alpha-MoTe2: calculated and measured properties

Volume
- calculated, rVV10: 26.58 Å³/atom
- calculated, r2SCAN+rVV10: 25.68 Å³/atom
- calculated, LDA: 24.07 Å³/atom
- calculated, r2SCAN+D4: 25.88 Å³/atom
- calculated, vdW-DF-cx: 25.14 Å³/atom
- calculated, the RPA on the volume (on r2SCAN's orbitals): 25.68 Å³/atom
- calculated, r2SCAN+rVV10+SOC: 25.68 Å³/atom
- calculated, optB88-vdW: 26.54 Å³/atom
- calculated, PBE: 28 Å³/atom
- calculated, BEEF-vdW: 26.89 Å³/atom
- calculated, rev-vdW-DF2: 25.37 Å³/atom
- calculated, r2SCAN: 27.01 Å³/atom
- calculated, vdW-DF3-opt2: 25.18 Å³/atom
- calculated, r2SCANh: 26.73 Å³/atom
- measured: 24.96 Å³/atom (diffraction)

C33
- calculated, LDA: 58.5 GPa
- calculated, r2SCAN+rVV10: 43.5 GPa
- calculated, rev-vdW-DF2: 46.79 GPa
- measured: 54 GPa (Raman interlayer breathing mode frequencies)

Lattice thermal conductivity at 300 K
- calculated, rev-vdW-DF2: 15.88 W/(m K)
- calculated, Boltzmann equation in r2SCAN+D4: 18.41 W/(m K)
- calculated, r2SCAN+rVV10: 18.59 W/(m K)
- calculated, rVV10: 13.94 W/(m K)
- calculated, Boltzmann equation in r2SCAN+rVV10: 18.05 W/(m K)
- measured: 19 W/(m K) (thermal conductivity, single crystal, in the basal plane, 300 K, beam-offset TDTR)
- measured: 2.5 W/(m K) (thermal conductivity, single crystal, along c, 300 K, TDTR)

Static dielectric constant
- calculated, r2SCAN and r2SCAN+rVV10: 16.6
- calculated, r2SCAN: 15.5
- measured: 22.3 (2H, in the basal plane, infrared reflectivity)